Computed values

HSE06 run on PbNi5As [P4/mmm] finished: volume = 13.1 Å3/atom
AM05 run on Bi3Sn4In4Sb [P-43m] finished: volume = 32.5 Å3/atom
PBEsol run on BiSc2LiO6 [R3], R3 ordering, 25% unlike pairs finished: volume = 11.9 Å3/atom
rVV10 run on 1T-silicon ditelluride finished: volume = 28.7 Å3/atom
PBEsol run on In2Co [Fddd] finished: volume = 17.7 Å3/atom [observed: volume 18.46 Å³/atom (diffraction)]
PBEsol run on Ga3ZnNi4La2 [P-4m2] finished: volume = 16.9 Å3/atom
rev-vdW-DF2 run on WOCl2 [C2/m], at 6 GPa finished: volume = 16.9 Å3/atom
r²SCAN run on VTiCoO4 [Cm] finished: volume = 10.3 Å3/atom
PET-MAD-S 1.6 (machine-learned potential) run on Mg5Ba2Si3 [P4mm] finished: volume = 25.5 Å3/atom
rev-vdW-DF2 run on S (sulfur) [R-3], at p = 1.5 GPa finished: volume = 20.8 Å3/atom [observed: S (R-3) at ambient pressure: volume 23.56 Å³/atom (183 K, diffraction)]
rev-vdW-DF2 run on VSCl [C2/m], ε_[010] = -2.4%, uniaxial finished: volume = 17.9 Å3/atom
PET-OMat-S (machine-learned potential) run on LaNiCoSn2 [P4/nmm] finished: volume = 20.5 Å3/atom
r²SCAN run on Cu2CaGeSe4 [I-4] finished: volume = 24.5 Å3/atom
r²SCAN run on CuAgCs2Te2 [P-6m2] finished: volume = 36.0 Å3/atom
r2SCAN+rVV10 run on C6H23N3NiO7Se [P-1] finished: volume = 8.1 Å3/atom
PBEsol run on Sn3TiS7Se [R3m], ε_[0001] = -1%, uniaxial finished: volume = 22.6 Å3/atom
SevenNet-0 (machine-learned potential) run on RuPdF6 [P-3] finished: volume = 13.9 Å3/atom
optPBE-vdW run on Co10WNb [P312], at p = 1.5 GPa finished: volume = 11.6 Å3/atom
r2SCAN+D4+SOC run on C3H5AuFAs [P21/m] finished: volume = 9.6 Å3/atom
r²SCAN run on CuCaO2 [P21/m] finished: volume = 12.4 Å3/atom
PET-OMat-S (machine-learned potential) run on Mn4CuC2As [P-6m2] finished: volume = 11.2 Å3/atom
PBEsol run on Ga2InSe4 [P-42m], +2.4% (100) biaxial strain finished: volume = 27.0 Å3/atom
LDA run on CoAgBi6 [R-3] finished: volume = 26.5 Å3/atom
SevenNet-l3i5 (machine-learned potential) run on Cd4CuMnSc2 [Amm2] finished: volume = 19.6 Å3/atom
HSE06+D3(BJ) run on P4SO6 [P21/c], at p = 3 GPa finished: volume = 13.5 Å3/atom
PBEsol run on Ta7Hf2C6 [P1] finished: volume = 12.9 Å3/atom
PBEsol run on Al2Co8TaW [P3m1] finished: volume = 11.7 Å3/atom
PBEsol run on Ta2CoMo6 [C2/m] finished: volume = 15.3 Å3/atom
PET-MAD-S 1.6 (machine-learned potential) run on CuZr [Cmcm] finished: volume = 17.5 Å3/atom
PBEsol run on CsVCl6 [C2/m] finished: volume = 29.5 Å3/atom
PET-OMat-S (machine-learned potential) run on Cu2NiTaTi [P4/nmm] finished: volume = 13.9 Å3/atom
r2SCAN+D3(BJ) run on C13H6Cl2N3O2 [P21/c], -3% (001) biaxial strain finished: volume = 11.4 Å3/atom [observed: unstrained C13H6Cl2N3O2 (P21/c): volume 12.42 Å³/atom (293 K, diffraction)]